Calculated properties

[N12] hexagonal CuAu₅ (P-62m), neutral copper vacancy (V_Cu), 36 atoms/cell: density of states within about 0.4 eV of the Fermi level = 0.319 states/eV per atom
[GGA-PBEsol] CdO (I4/m), (110) surface, 12.8 Å film: electron affinity = 5.03 eV
[optB88-vdW] hexagonal Al₃Ir₂La (P6/mmm), substitutional yttrium impurity at the lanthanum site (Y_La), substitution level 1/6 (remark: doubtful: it includes the strain energy of another functional's geometry): substitution energy = -0.28 eV
[HISS] cubic NiCo₄Nb (F-43m), neutral antisite niobium on the nickel sublattice (Nb_Ni), 24 atoms/cell (remark: doubtful): net spin moment of the cell = 32.2 μB
[r2SCAN+rVV10] MgZnO2 (Pmc21), neutral H interstitial, 32-atom cell, from the pure elements: formation energy = 1.99 eV
[BEEF-vdW] monoclinic Mo₂Ti₄Ge₅ (C2/c): density of states within about 0.4 eV of the Fermi level = 0.643 states/eV per atom
[AM05] Sr3GeSe4 (Pmn21), neutral Sr vacancy (site 2 of 2), 32-atom cell, from the pure elements (remark: doubtful: it includes the strain energy of another functional's geometry): formation energy = 5.98 eV
[HSE06] In3Ga2PAs4 (Cm), neutral Ga-on-As antisite (site 2 of 4), 30-atom cell: calculated gap between filled and empty levels = 0.000 eV
[vdW-DF3-opt2] tetragonal Au₅ScY₄(110) surface (P4/mmm), d_slab = 9.9 Å (remark: doubtful: it includes the strain energy of another functional's geometry): surface energy = 1.20 J/m²
[MACE-MPA-0 (machine-learned potential)] chalcopyrite MgGeP₂, substitutional silver impurity at the magnesium site (Ag_Mg), substitution level 1/10: substitution energy = 1.27 eV
[r2SCAN+rVV10] scheelite-type MoCaO₄ (I4₁/a), substitutional iridium impurity at the calcium site (Ir_Ca), substitution level 1/8: net spin moment of the cell = 3 μB, largest spin moment on one atom = 2.170 μB
[WC] hexagonal In₃PtPd₂Ti₃ (P-62m): density of states within about 0.4 eV of the Fermi level = 0.730 states/eV per atom, spin polarisation near the Fermi level = 3.22 %, largest spin moment on one atom = 0.335 μB
[HSE06] CsO3Br (R3m), (11-20) surface, 16.1 Å film: calculated band gap = 6.04 eV
[GGA-PBEsol] triclinic Ga₃AlP₄S₁₂Se₄ (P1): volume = 22.8 Å³ per atom
[BEEF-vdW] CoNi2Cu (R-3m): magnetic moment = 0.68 μB per atom
[WC] hexagonal Al₆RuSi₂(10-10) surface (P-62m), d_slab = 11.7 Å: work function = 3.64 eV
[HSE06] Pd5Ag2 (C2/c) (remark: doubtful: it includes the strain energy of another functional's geometry): formation energy = -0.04 eV per atom
[r²SCAN] Mo5RuAl2 (P-4m2), Ge substituting for Al, 1 in 8: density of states within about 0.4 eV of the Fermi level = 0.546 states/eV per atom
[LDA] La3BiSe2 (P-3m1), (10-10) surface, 11.4 Å film: work function = 3.28 eV
[LDA] SnAs, (100) film, about 8 Å thick, with Ga for the outermost Sn: work function = 4.82 eV
[HISS] tetragonal Sn₂Pb₃SSe₄ (I4/mmm): calculated widest gap near the Fermi level = 0.253 eV, calculated gap between filled and empty levels = 0.253 eV
[r²SCAN] Pt7Ag5 (P2/m), Zn substituting for Ag (next to 5 Ag and 7 Pt), 1 in 10: substitution energy = -1.00 eV
[LDA] monoclinic ZrO₂ (P2₁/c), substitutional cadmium impurity at the zirconium site (Cd_Zr), substitution level 1/8 (remark: doubtful: it includes the strain energy of another functional's geometry): substitution energy = 11.59 eV
[mBJ] tetragonal SnIn₂CdAs₄ (I-42m): calculated widest gap near the Fermi level = 0.413 eV, calculated gap between filled and empty levels = 0.413 eV
[LDA] cubic Fe₄MnSc (F-43m), substitutional molybdenum impurity at the iron site (Mo_Fe), 25% Mo doping: density of states within about 0.4 eV of the Fermi level = 1.125 states/eV per atom, spin polarisation near the Fermi level = -6.21 %, net spin moment of the cell = 5.759 μB, largest spin moment on one atom = 2.676 μB
[HSE06] monoclinic WHgO₄ (C2/c), substitutional gallium impurity at the mercury site (Ga_Hg), substitution level 1/4 (remark: doubtful: it includes the strain energy of another functional's geometry): substitution energy = -0.89 eV
[HSE06] monoclinic Cd₄ZnBeTe₆ (Cm): electron effective mass = 0.12 electron masses
[GGA-PBEsol] triclinic W₂BiCuO₈ (P1): lattice constant a = 5.009 Å, lattice constant b = 6.022 Å, lattice constant c = 6.166 Å; vs observed: a = 6.074, b = 6.083, c = 5.006 Å (crystal structure determination, on the paper's own axes)
[HSE06+D3(BJ)] monoclinic VHf₃S₄Se₄ (Pm), sheet, 1L: largest spin moment on one atom = 1.323 μB
[r2SCAN+SOC] orthorhombic Zr₄Hf₄Sc₃ (Immm): density of states within about 0.4 eV of the Fermi level = 1.290 states/eV per atom
[r²SCAN] orthorhombic RuCuLaGe₂ (F222): calculated band gap = 0.00 eV
[LDA] monoclinic InBa₂Te₄ (P2₁/m): density of states within about 0.4 eV of the Fermi level = 0.094 states/eV per atom